When La2Pd4As3Sb (P-4m2) is calculated with PET-OMat-S (machine-learned potential), the elastic modulus C44 is 32.68 GPa, the ν (Hill average) is 0.383, the v_L (polycrystal) is 4.020 km s⁻¹, the S-wave velocity of the polycrystalline material is 1.752 km s⁻¹ and the Debye temperature Θ_D from the average sound velocity is 214.3 K.
When Ti2WCr3 (P4/mmm) is calculated with MACE-MPA-0 (machine-learned potential), the elastic modulus C44 is 32.44 GPa, the ν (Hill average) is 0.367, the v_L (polycrystal) is 5.592 km s⁻¹, the S-wave velocity of the polycrystalline material is 2.565 km s⁻¹ and the Debye temperature Θ_D from the average sound velocity is 356.4 K.
When RhPb2 intermetallic (Fm-3m) is calculated with LDA, the elastic modulus C44 is 21.81 GPa, the ν (Hill average) is 0.372, the v_L (polycrystal) is 3.303 km s⁻¹, the S-wave velocity of the polycrystalline material is 1.492 km s⁻¹ and the Debye temperature Θ_D from the average sound velocity is 175.1 K.
We ran AM05 on B1 YS and found that its elastic modulus C44 is 23.74 GPa, its ν (Hill average) is 0.297, its v_L (polycrystal) is 5.786 km s⁻¹, its S-wave velocity of the polycrystalline material is 3.107 km s⁻¹ and its Debye temperature Θ_D from the average sound velocity is 378.1 K. Experiment gives it a C44 of 30 GPa, a Poisson's ratio of 0.284 (NaCl type, polycrystal), a longitudinal speed of sound of 5.794 km/s (single crystal, isotropic average of ultrasonic single-crystal elastic constants), a transverse speed of sound of 3.18 km/s (from the elastic constants, on a single crystal) and a Debye temperature of 387 K (NaCl structure, from elastic constants).
We ran SevenNet-l3i5 (machine-learned potential) on LuZrSbO6 (P312) and found that its elastic modulus C44 is 77.56 GPa, its ν (Hill average) is 0.294, its v_L (polycrystal) is 5.957 km s⁻¹, its S-wave velocity of the polycrystalline material is 3.215 km s⁻¹ and its Debye temperature Θ_D from the average sound velocity is 451.9 K.
When CBrN (R3m) is calculated with PET-MAD-S 1.6+D3(BJ) (machine-learned potential), the elastic modulus C44 is 1.84 GPa and the ν (Hill average) is 0.291.
When cobalt rhodium bismuth sulfide (CoRh3Bi4S4) (R3) is calculated with PET-OMat-S (machine-learned potential), the elastic modulus C44 is 62.14 GPa, the ν (Hill average) is 0.278, the v_L (polycrystal) is 4.386 km s⁻¹, the S-wave velocity of the polycrystalline material is 2.434 km s⁻¹ and the Debye temperature Θ_D from the average sound velocity is 300.2 K.
When indium manganese germanide (InMnGe) (P4/nmm) is calculated with PET-OMat-S (machine-learned potential), the elastic modulus C44 is 44.62 GPa, the ν (Hill average) is 0.213, the v_L (polycrystal) is 3.863 km s⁻¹, the S-wave velocity of the polycrystalline material is 2.332 km s⁻¹ and the Debye temperature Θ_D from the average sound velocity is 293.9 K.
We ran PET-OMAD-S (machine-learned potential) on Rh3Pd5 intermetallic (I-4m2) and found that its elastic modulus C44 is 106.4 GPa, its ν (Hill average) is 0.337, its v_L (polycrystal) is 5.208 km s⁻¹, its S-wave velocity of the polycrystalline material is 2.585 km s⁻¹ and its Debye temperature Θ_D from the average sound velocity is 357.3 K.
When Ti3Co4Al (P4/mmm) is calculated with MACE-MPA-0 (machine-learned potential), the elastic modulus C44 is 88.23 GPa, the ν (Hill average) is 0.330, the v_L (polycrystal) is 6.258 km s⁻¹, the S-wave velocity of the polycrystalline material is 3.153 km s⁻¹ and the Debye temperature Θ_D from the average sound velocity is 450.4 K.
We ran ADP (force field) on TaCu5 intermetallic (P4/mmm) and found that its elastic modulus C44 is 136.5 GPa, its ν (Hill average) is 0.302, its v_L (polycrystal) is 5.322 km s⁻¹, its S-wave velocity of the polycrystalline material is 2.835 km s⁻¹ and its Debye temperature Θ_D from the average sound velocity is 401.9 K.
When Na2TlAsO4 (I-42m) is calculated with SevenNet-l3i5 (machine-learned potential), the elastic modulus C44 is 17.37 GPa, the ν (Hill average) is 0.340, the v_L (polycrystal) is 3.541 km s⁻¹, the S-wave velocity of the polycrystalline material is 1.744 km s⁻¹ and the Debye temperature Θ_D from the average sound velocity is 229.1 K.
We ran MACE-MPA-0 (machine-learned potential) on FeSnNi6 intermetallic (P4/mmm) and found that its elastic modulus C44 is 113.1 GPa, its ν (Hill average) is 0.298, its v_L (polycrystal) is 5.775 km s⁻¹, its S-wave velocity of the polycrystalline material is 3.096 km s⁻¹ and its Debye temperature Θ_D from the average sound velocity is 449.6 K.
When Sn3Si4C3 (R3m) is calculated with PET-OMat-S (machine-learned potential), the elastic modulus C44 is 45.31 GPa, the ν (Hill average) is 0.270, the v_L (polycrystal) is 5.614 km s⁻¹, the S-wave velocity of the polycrystalline material is 3.150 km s⁻¹ and the Debye temperature Θ_D from the average sound velocity is 397.6 K.
When barium tantalum oxide (BaTa7O9) (P4/mmm) is calculated with MACE-MPA-0 (machine-learned potential), the elastic modulus C44 is 85.51 GPa, the ν (Hill average) is 0.311, the v_L (polycrystal) is 5.223 km s⁻¹, the S-wave velocity of the polycrystalline material is 2.735 km s⁻¹ and the Debye temperature Θ_D from the average sound velocity is 385.2 K.
When Mn2STe (I-42d) is calculated with MACE-MPA-0 (machine-learned potential) (remark: not the ground state), the elastic modulus C44 is 19.73 GPa, the ν (Hill average) is 0.325, the v_L (polycrystal) is 3.766 km s⁻¹, the S-wave velocity of the polycrystalline material is 1.916 km s⁻¹ and the Debye temperature Θ_D from the average sound velocity is 212.2 K.